How well do first-principles methods describe LiCeBi2 (P4/nmm)?

Net moment
- calculated, r2SCAN+rVV10: 0 μB/atom
- experiment: 0.315 μB (saturation moment per atom, tetragonal CeTX2 type, in a saturating field, in the basal plane, 1.8 K, isothermal magnetisation)